DFT results

CsIr4Ga2Si2 [I4/mmm]; r2SCAN+rVV10; cell volume per atom 19 Å³/atom
Zn2BeO3 [Imm2]; r2SCAN meta-GGA; cell volume per atom 10 Å³/atom
orthorhombic Cs2PtTe2 [Immm, No. 71]; r2SCAN+rVV10; cell volume per atom 38 Å³/atom
Chevrel-phase CeMo6Se8; r2SCAN meta-GGA; cell volume per atom 21 Å³/atom
Ca8Ni3Au5 [Cmm2]; r2SCAN meta-GGA; cell volume per atom 24 Å³/atom
Fe2AlB2 [P2/m]; r2SCAN meta-GGA; cell volume per atom 9 Å³/atom; vs observed: Fe2AlB2 (Cmmm): volume 9.28 Å³/atom (diffraction)
orthorhombic Bi5Cl4I4La3O8 [Pmm2, No. 25]; r2SCAN+rVV10; cell volume per atom 22 Å³/atom
LiMg2Hf4B12H [R3m]; r2SCAN meta-GGA; cell volume per atom 10 Å³/atom
tetragonal Al7Co8 [P4/m, No. 83]; r2SCAN meta-GGA; cell volume per atom 11 Å³/atom
Pb7PdCr8O32 [P1]; r2SCAN meta-GGA; cell volume per atom 15 Å³/atom
PdPtHgPb [Cmcm]; r2SCAN meta-GGA; cell volume per atom 20 Å³/atom
monoclinic Ag2HgO4Ti [P2/c, No. 13]; HSE06 hybrid DFT; cell volume per atom 15 Å³/atom